DFT results

At the MACE-MPA-0 (machine-learned potential) level, Cd₂Zn₄S₃Te₃ (Cm) ((001) in-plane biaxial strain of +3%, no out-of-plane cell relaxation) shows an energy difference ΔE with respect to the unstrained lattice of 14.16 meV/atom and a mean biaxial stress (tension positive) of 2.653 GPa. Measurements on SrCd2Sb2 (P-3m1) find a volume of 30.04 Å³/atom (diffraction). At the SevenNet-l3i5 (machine-learned potential) level, SrCd₂Sb₂ (P3̄m1) shows a volume per atom of 31.6 A^3/atom. At the PBEsol level, Ga₃AsSb₂ (P3m1) (ε_[11̄00] = +3.6%, uniaxial) shows an average lateral strain of -0.835 %. According to PBE+D3(BJ), W₄S₅Te₃ (P3m1) (ε_[11̄00] = +2%, uniaxial) has an a-axis lattice constant of 3.319 angstrom, a unit-cell edge length c of 25.43 angstrom, a D_calc of 8.862 g/cm3, an average nearest-neighbor distance ⟨dNN⟩ of 2.519 angstrom, a d_min(S–first shell) of 2.416 angstrom and a longest center-to-vertex distance in the S coordination polyhedron of 2.454 angstrom. At the GLLB-SC level, rhombohedral CsGeBr3 (R3m) (-2% biaxial strain in the (0001) plane) shows a theoretical minimum direct energy gap of 2.529 eV. At the LDA level, CuMoP₂S₆ (C2) shows a largest atomic spin magnetic moment of 2.153 μB. According to PET-MAD-S 1.6 (machine-learned potential), CuPt-ordered Ga₂PAs (constrained to the Al₂PAs lattice) has a bulk modulus B of 67 GPa. According to r2SCAN, La₂NiSiTe₆ (P4/mmm) has a volume per atom of 28.8 A^3/atom. At the PBEsol level, NbMo (Pm3̄m) shows an enthalpy of formation of -0.13 eV atom⁻¹. At the PBE level, PdNiGe₂ (Pmn2₁) (ε_[100] = +1%, uniaxial) shows a volume per atom of 15.5 A^3/atom. At the PBE level, Y₂Al₃BN₆ (P3m1) (constrained to the Sc₂Al₃BN₆ lattice) shows a theoretical E_gap of 1.70 eV. Experimentally, Fe3Al (Fm-3m) at ambient pressure has a density of 6.72 g/cm³. Experimentally, Fe3Al (cubic, Fm-3m) at ambient pressure has a = 5.812 Å. At the PBEsol level, D03 Fe₃Al (under 5 GPa pressure) shows an a-axis lattice constant of 5.638 angstrom, a D_calc of 7.209 g/cm3 and an average nearest-neighbor distance ⟨dNN⟩ of 2.441 angstrom.